{"compound": "CsAuZnSe₂", "space_group": "Cmme, orthorhombic", "system": "aluminum replacing zinc, doped with 25% aluminum", "method": "r²SCAN", "calculated widest band gap in the vicinity of the Fermi level [eV]": 1.903, "calculated highest occupied to lowest unoccupied eigenvalue gap [eV]": 0.000}
{"compound": "barium tungsten oxide", "space_group": "C2/c, monoclinic", "system": "silicon replacing oxygen, sublattice concentration 1/16", "method": "r²SCAN", "remark": "doubtful: the cells may differ in a second way, such as a distortion that only some of them made, so their differences needn't come from the stated change", "calculated widest band gap in the vicinity of the Fermi level [eV]": 0.984, "calculated highest occupied to lowest unoccupied eigenvalue gap [eV]": 0.938}
{"compound": "In₆GaAlP₈", "space_group": "R3m, rhombohedral", "method": "LDA", "calculated widest band gap in the vicinity of the Fermi level [eV]": 0.483, "calculated highest occupied to lowest unoccupied eigenvalue gap [eV]": 0.483}
{"compound": "chromium mononitride", "space_group": "I4/mmm, tetragonal", "expt.": "CrN (phase not stated): ordered moment = 2.4 μB (for Cr, 77 K)", "method": "M11", "calculated widest band gap in the vicinity of the Fermi level [eV]": 6.405, "calculated highest occupied to lowest unoccupied eigenvalue gap [eV]": 6.405, "maximum local spin moment [μB]": 2.833}
{"compound": "NaIn₂GaI₄", "space_group": "P2/m, monoclinic", "method": "DD-RSH-CAM", "calculated widest band gap in the vicinity of the Fermi level [eV]": 1.810, "calculated highest occupied to lowest unoccupied eigenvalue gap [eV]": 1.810}
{"compound": "normal spinel magnesium aluminum oxide", "system": "zinc replacing magnesium, sublattice concentration 1/8", "method": "HSE06", "calculated widest band gap in the vicinity of the Fermi level [eV]": 6.991, "calculated highest occupied to lowest unoccupied eigenvalue gap [eV]": 6.991}
{"compound": "Hg₂Zn₄S₃Se₃", "space_group": "P3m1, trigonal", "method": "DD-r2SCANH", "calculated widest band gap in the vicinity of the Fermi level [eV]": 1.750, "calculated highest occupied to lowest unoccupied eigenvalue gap [eV]": 1.750}
{"compound": "MgGeP₂O₈", "space_group": "C2/m, monoclinic", "system": "neutral antisite magnesium on the germanium sublattice, cell size N_atoms = 48", "method": "HISS", "calculated widest band gap in the vicinity of the Fermi level [eV]": 4.638, "calculated highest occupied to lowest unoccupied eigenvalue gap [eV]": 1.755, "total magnetization of the cell [μB]": 2, "maximum local spin moment [μB]": 0.545}
{"compound": "HgZn₂S₂Se", "space_group": "P3m1, trigonal", "method": "GGA-PBEsol", "calculated widest band gap in the vicinity of the Fermi level [eV]": 0.558, "calculated highest occupied to lowest unoccupied eigenvalue gap [eV]": 0.558}
{"compound": "Ga₈Te₃Se₅", "system": "arsenic replacing selenium (site 1 of 5) in a sheet, doped with 6.67% arsenic", "method": "HISS", "calculated widest band gap in the vicinity of the Fermi level [eV]": 1.420, "calculated highest occupied to lowest unoccupied eigenvalue gap [eV]": 1.128, "total magnetization of the cell [μB]": 1, "maximum local spin moment [μB]": 0.359}
{"compound": "TlC₄O₂F₂", "space_group": "P1̄, triclinic", "method": "M05", "calculated widest band gap in the vicinity of the Fermi level [eV]": 4.762, "calculated highest occupied to lowest unoccupied eigenvalue gap [eV]": 4.762}
{"compound": "SnSi₅C₆", "space_group": "P4̄m2, tetragonal", "system": "gallium replacing tin, sublattice concentration 1/4", "method": "HSE06", "calculated widest band gap in the vicinity of the Fermi level [eV]": 1.582, "calculated highest occupied to lowest unoccupied eigenvalue gap [eV]": 0.000}
{"compound": "chalcopyrite-type CuPN₂", "system": "iron replacing phosphorus, sublattice concentration 1/8", "method": "HSE06", "calculated widest band gap in the vicinity of the Fermi level [eV]": 1.605, "calculated highest occupied to lowest unoccupied eigenvalue gap [eV]": 0.000, "total magnetization of the cell [μB]": 3, "maximum local spin moment [μB]": 3.693}
{"compound": "Ag₂BiAlS₄", "space_group": "Pmn2₁, orthorhombic", "system": "platinum replacing silver, sublattice concentration 1/8", "method": "HSE06", "calculated widest band gap in the vicinity of the Fermi level [eV]": 1.677, "calculated highest occupied to lowest unoccupied eigenvalue gap [eV]": 0.000}
{"compound": "Ca2MgSe3", "space_group": "Immm", "system": "As substituting for Se (site 2 of 2), 1 in 15", "method": "B1WC", "calculated widest band gap in the vicinity of the Fermi level [eV]": 1.758, "calculated highest occupied to lowest unoccupied eigenvalue gap [eV]": 0.819, "total magnetization of the cell [μB]": 1, "maximum local spin moment [μB]": 0.292}
{"compound": "Na₂ScCrSe₄", "space_group": "P2/m, monoclinic", "system": "neutral sodium vacancy defect (site 1 of 2), cell size N_atoms = 32", "method": "HSE06", "remark": "doubtful: the moment doesn't fit the electron count, so bands are partly filled on this k-mesh", "calculated widest band gap in the vicinity of the Fermi level [eV]": 1.301, "calculated highest occupied to lowest unoccupied eigenvalue gap [eV]": 0.000, "total magnetization of the cell [μB]": 12, "maximum local spin moment [μB]": 3.188}
{"compound": "CdHg₂Zn₂Te₅", "space_group": "P1, triclinic", "method": "TM", "calculated widest band gap in the vicinity of the Fermi level [eV]": 0.311, "calculated highest occupied to lowest unoccupied eigenvalue gap [eV]": 0.311}
{"compound": "Zn₃Mo₂O₉", "space_group": "P2₁/m, monoclinic", "system": "cadmium replacing molybdenum (site 2 of 2), sublattice concentration 1/4", "method": "PBE0-1/3", "remark": "doubtful", "calculated widest band gap in the vicinity of the Fermi level [eV]": 3.155}
{"compound": "Au₃TaSe₄", "space_group": "P4̄3m, cubic", "system": "neutral antisite selenium on the gold sublattice, cell size N_atoms = 32", "method": "CAM-B3LYP", "remark": "doubtful: the moment doesn't fit the electron count, so bands are partly filled on this k-mesh", "calculated widest band gap in the vicinity of the Fermi level [eV]": 0.701, "calculated highest occupied to lowest unoccupied eigenvalue gap [eV]": 0.000, "total magnetization of the cell [μB]": 0.500, "maximum local spin moment [μB]": 0.235}
{"compound": "Ga3Al2PAs4", "space_group": "Cm", "system": "Sb substituting for As (next to 1 Al and 3 Ga), 1 in 12", "method": "LDA", "calculated widest band gap in the vicinity of the Fermi level [eV]": 0.954, "calculated highest occupied to lowest unoccupied eigenvalue gap [eV]": 0.954}
{"compound": "Sc₅InN₆", "space_group": "Pmmm, orthorhombic", "system": "neutral native nitrogen interstitial, cell size N_atoms = 48", "method": "HSE06", "calculated widest band gap in the vicinity of the Fermi level [eV]": 1.262, "calculated highest occupied to lowest unoccupied eigenvalue gap [eV]": 1.262, "total magnetization of the cell [μB]": 1, "maximum local spin moment [μB]": 0.204}
{"compound": "InAlAsSb", "space_group": "Pm, monoclinic", "method": "GGA-PBEsol", "calculated widest band gap in the vicinity of the Fermi level [eV]": 0.218, "calculated highest occupied to lowest unoccupied eigenvalue gap [eV]": 0.218}
{"compound": "In₅Ga₃Te₂Se₆", "space_group": "P1, triclinic", "system": "bismuth replacing selenium (site 3 of 6), sublattice concentration 1/12", "method": "HSE06+D3(BJ)", "calculated widest band gap in the vicinity of the Fermi level [eV]": 0.830, "calculated highest occupied to lowest unoccupied eigenvalue gap [eV]": 0.000}
{"compound": "tetragonal AIS", "system": "niobium replacing indium, sublattice concentration 1/10", "expt.": "undoped AgInS2 (chalcopyrite, I-42d): band gap = 1.9 eV", "method": "TASK", "calculated widest band gap in the vicinity of the Fermi level [eV]": 0.860, "calculated highest occupied to lowest unoccupied eigenvalue gap [eV]": 0.485}
{"compound": "ScIn₂AlN₄", "space_group": "P3m1, trigonal", "method": "r2SCANh", "calculated widest band gap in the vicinity of the Fermi level [eV]": 1.932, "calculated highest occupied to lowest unoccupied eigenvalue gap [eV]": 1.932}
{"compound": "keatite (silicon dioxide)", "space_group": "P4₃2₁2, tetragonal", "expt.": "SiO2 (quartz, P3121): band gap = 9.0 eV (approximate)", "method": "DD-PBE0", "calculated widest band gap in the vicinity of the Fermi level [eV]": 10.41, "calculated highest occupied to lowest unoccupied eigenvalue gap [eV]": 10.41}
{"compound": "CsBe₂I₅", "space_group": "C2, monoclinic", "system": "bromine replacing iodine (site 1 of 3), sublattice concentration 1/20", "method": "HSE06", "calculated widest band gap in the vicinity of the Fermi level [eV]": 5.149, "calculated highest occupied to lowest unoccupied eigenvalue gap [eV]": 5.149}
{"compound": "LiScAs2O7", "space_group": "C2", "system": "neutral O vacancy (site 2 of 4), 33-atom cell", "method": "r²SCAN", "calculated widest band gap in the vicinity of the Fermi level [eV]": 4.037, "calculated highest occupied to lowest unoccupied eigenvalue gap [eV]": 4.037}
{"compound": "zinc-blende gallium(III) phosphide", "space_group": "F4̄3m, cubic", "expt.": "band gap = 2.25 eV (zincblende, indirect)", "method": "DD-r2SCANH", "calculated widest band gap in the vicinity of the Fermi level [eV]": 2.355, "calculated highest occupied to lowest unoccupied eigenvalue gap [eV]": 2.355}
{"compound": "MgZn₃O₄", "space_group": "Pmc2₁, orthorhombic", "system": "nitrogen replacing oxygen (site 1 of 4), doped with 6.25% nitrogen", "expt.": "MgZn3O4 (alloy, P63mc): band gap = 3.83 eV (film, optical absorption)", "method": "DD-RSH-CAM", "remark": "doubtful", "calculated widest band gap in the vicinity of the Fermi level [eV]": 3.711}
{"compound": "Sc7NiBr12", "space_group": "R-3", "method": "HSE06", "remark": "doubtful", "calculated widest band gap in the vicinity of the Fermi level [eV]": 1.106}
{"compound": "VNCl₄", "space_group": "P1̄, triclinic", "system": "neutral antisite chlorine on the nitrogen sublattice, cell size N_atoms = 36", "method": "HSE06+D3(BJ)", "calculated widest band gap in the vicinity of the Fermi level [eV]": 2.527, "calculated highest occupied to lowest unoccupied eigenvalue gap [eV]": 2.527, "total magnetization of the cell [μB]": 2, "maximum local spin moment [μB]": 1.882}